DFT results

SevenNet-l3i5 (machine-learned potential) gives Ni2Ti3O8 (C2/m) a bulk elastic modulus of 124 GPa.
SevenNet-l3i5 (machine-learned potential) predicts that 9R-BaRuO3 (R-3m) (+0.75% uniaxial strain along [1-100]) has a ΔE vs. the undeformed cell of 0.295 meV atom⁻¹ and a stress along the uniaxial loading direction (positive for tension) of 0.873 GPa.
DFT-LDA predicts that TlAlPo2 (#140) has an average volume per atom of 31 Å3/atom.
GW (G0W0 from HSE06) predicts that CuPN2 (#122) ((100)-plane biaxial strain: +1.6%, cell clamped out of plane) has a calculated direct gap E_g,dir of 3.747 eV.
MS-B86bl gives Lu4ScAl5 (#123) (at the lattice parameters of Lu4ScIn5) a mean density of states in a window of roughly ±0.2 eV centred on E_F of 0.709 states/eV per atom.
GGA-PBEsol predicts that SrIrRhO6 (#162) has a magnetization M of 0.1 μB per atom.
vdW-DF2 gives K2TlBr3 (#71) an electron band mass of 0.56 m_0.
HISS gives LaGa2 (#191) (uniaxial strain ε = -1% along [1-100]) (remark: without LO-TO splitting) a highest phonon wavenumber at q = 0 (without LO–TO splitting) of 262 1/cm.
rVV10 gives Hf3Fe4Sn (#166) (remark: doubtful: the gap is so narrow that the bands may be inverted) an electron band mass of 0.21 m_0.
HSE gives Sc3PtAu2 (P4/mmm) a G_H of 55.28 GPa, an E_VRH of 144.2 GPa, a single-crystal elastic constant C11 of 199.2 GPa, a single-crystal elastic constant C12 of 85.88 GPa, a single-crystal elastic constant C13 of 87.27 GPa and a single-crystal elastic constant C33 of 187.1 GPa.
r²SCAN gives La5Ag4Sn (#123) an average volume per atom of 28 Å3/atom.
GGA-PBEsol predicts that Rb2MgH4 (I4/mmm) has an average volume per atom of 17 Å3/atom.
PBEsol+DMFT gives Zr4MoN4 (#87) (-0.75% (001) biaxial strain) a calculated electronic band gap of 0.0 eV.
PBEsol0 gives MgBeGe2P4 (#82) (remark: doubtful: the k-points may have missed a band edge, or a crossing of bands) a calculated electronic band gap of 2.5 eV.
SevenNet-l3i5 (machine-learned potential) predicts that YbPt5 (#8) has an average volume per atom of 18 Å3/atom.
rVV10 gives C6H12Se2 (P-1) (at 1.5 GPa) a calculated electronic band gap of 1.5 eV.
r²SCAN+D3(BJ) predicts that aluminium monoselenide (#186) (at the lattice parameters of GaSe) has an avg. NN distance r_NN of 2.444 Å and an average Al-site bond length (4 nearest neighbors) of 2.474 Å.
r²SCAN gives CdSnSb2 (#25) a ΔE vs. I-42d order of 19.32 meV atom⁻¹.
rSCAN gives Mg4CuGa (#97) (remark: doubtful: it includes the strain energy of another functional's geometry) a ΔH_f of -0.1 eV atom⁻¹.
rMS-RPBEl predicts that Fe8Al2Si (C2/m) (no spin) has a mean density of states in a window of roughly ±0.4 eV centred on E_F of 1.331 states/eV per atom.
r²SCAN gives ilmenite cadmium metastannate (#148) (uniaxial strain ε = +2.4% along [1-100]) (remark: doubtful) a harmonic mean of the directional hole effective masses of 3.203 m_0.
r²SCAN-L predicts that WMn2Ge (#123) (+2.25% (001) biaxial strain) has a mean density of states in a window of roughly ±0.2 eV centred on E_F of 0.421 states/eV per atom, an average band velocity magnitude at E_F of 3.376 10⁵ m/s, a ΔE vs. the undeformed cell of 18.44 meV atom⁻¹ and an average in-plane stress (σ_xx + σ_yy)/2 (tensile > 0) of 9.458 GPa.
When Rh3Te2 (Cmcm) is measured, the volume is 17.70 Å³/atom (diffraction). r²SCAN gives Rh3Te2 (#155) an average volume per atom of 20 Å3/atom.
SevenNet-0 (machine-learned potential) gives ordered NaBa0.5Sr0.25Ca0.25Bi (#12) a ΔH_f of -0.7 eV atom⁻¹.
r²SCAN gives Ca2MgS3 (#164) a single-crystal elastic constant C13 of 39.49 GPa, a single-crystal elastic constant C33 of 124.0 GPa, a single-crystal elastic constant C44 of 47.87 GPa, a ν_VRH of 0.233, an isotropic aggregate V_P of 6.913 km/s and an aggregate shear-wave velocity V_S of 4.079 km/s.
GGA-PBEsol gives RuPd3Ge4 (Pm) (+2% biaxial strain in the (001) plane) a mean density of states in a window of roughly ±0.2 eV centred on E_F of 0.390 states/eV per atom, a ΔE vs. the undeformed cell of 7.922 meV atom⁻¹ and an average in-plane stress (σ_xx + σ_yy)/2 (tensile > 0) of 4.046 GPa.
GGA-PBEsol gives Cs2RbTl3I6 (#12) (-3.6% (001) biaxial strain) an average volume per atom of 46 Å3/atom.
GGA-PBEsol gives SmIr3B (#221) a bulk elastic modulus of 228 GPa.
BEEF-vdW predicts that GdAu2Si2 (#129) has a ΔH_f of -0.4 eV atom⁻¹.
r²SCAN predicts that Mg6WO8 (Fm-3m) has a bulk elastic modulus of 146 GPa.
GGA-PBEsol predicts that V6O (#162) has a mean density of states in a window of roughly ±0.2 eV centred on E_F of 1.407 states/eV per atom.
PET-OMat-S (machine-learned potential) predicts that KYCl2Br2 (#160) has a ΔH_f of -2.1 eV atom⁻¹.